Calculated properties

tetragonal Ni18Al4GaSi (No. 139)
functional: DFT (r2SCAN)
V/N: 10.9 Å³/atom

tetragonal ordered SrTa0.5Nb0.5NO2 (No. 79)
functional: TPSS
remark: doubtful: the pseudopotential, basis or grid may have caused an error
V/N: 13.5 Å³/atom

Co3NiAg2Al6 (I4mm)
functional: MACE-MPA-0 (machine-learned potential)
V/N: 13.1 Å³/atom

monoclinic ordered Rb0.5Na0.5PbAs (No. 8)
functional: DFT (PBEsol)
V/N: 31.3 Å³/atom

triclinic Ba2Sr4Te5S (No. 2)
functional: HSE12s
V/N: 37.8 Å³/atom

Se (Pm-3m)
functional: PET-MAD-S 1.6 (machine-learned potential)
V/N: 22.3 Å³/atom
expt.: Se (P21/c): volume 29.25 Å³/atom (150 K, diffraction)

monoclinic PdRhAg (No. 10)
functional: DFT (PBEsol)
V/N: 14.8 Å³/atom

ZrAu2Al (Fm-3m)
functional: SevenNet-l3i5 (machine-learned potential)
V/N: 18.5 Å³/atom

tetragonal IrCo4 (No. 139)
functional: DFT (PBEsol)
V/N: 11.2 Å³/atom

monoclinic Sn5S6 (No. 12)
functional: r²SCAN+D3(BJ)
V/N: 25.9 Å³/atom

tetragonal Zr4CoPd (No. 124)
functional: DFT (PBEsol)
V/N: 18.6 Å³/atom

orthorhombic Mn3CrGa2 (No. 38)
functional: DFT (PBEsol)
V/N: 11.5 Å³/atom

orthorhombic RbLiZnTeS (No. 20)
functional: DFT (r2SCAN)
V/N: 26.3 Å³/atom

orthorhombic SrAl2S4 (No. 66)
functional: vdW-DF2
V/N: 25.2 Å³/atom

high-pressure UO3
functional: r²SCAN+rVV10
V/N: 13.2 Å³/atom
expt.: UO3 (Pm-3m): volume 17.82 Å³/atom (diffraction)

rhombohedral Co3Cu4 (No. 146)
functional: MACE-MPA-0 (machine-learned potential)
V/N: 11.5 Å³/atom

monoclinic VO2 (No. 12)
functional: DFT (r2SCAN)
V/N: 10.2 Å³/atom
expt.: VO2 (P21/c): volume 9.79 Å³/atom (diffraction)

orthorhombic ZrPdSn (No. 62)
functional: MACE-MPA-0 (machine-learned potential)
remark: doubtful: it relaxed to a cell whose proportions differ from the given one's by over 8%
V/N: 19.2 Å³/atom
expt.: ZrPdSn (F-43m): volume 21.05 Å³/atom (diffraction)

CoPdNi4 (C2/m)
functional: DFT (PBEsol)
V/N: 11.2 Å³/atom

monoclinic Ga8Al2N4As3P3 (No. 6)
functional: DFT (PBEsol)
V/N: 17.1 Å³/atom

tetragonal CaTi2In4 (No. 139)
functional: DFT (LDA)
V/N: 20.8 Å³/atom

orthorhombic CuPtBiS3 (No. 19)
functional: DFT (r2SCAN)
V/N: 20.2 Å³/atom
expt.: volume 20.32 Å³/atom (diffraction)

orthorhombic TiMoPt2Al4 (No. 25)
functional: EAM (force field)
V/N: 16.1 Å³/atom

monoclinic K2PbSeTe (No. 11)
functional: PET-MAD-S 1.6 (machine-learned potential)
V/N: 41.3 Å³/atom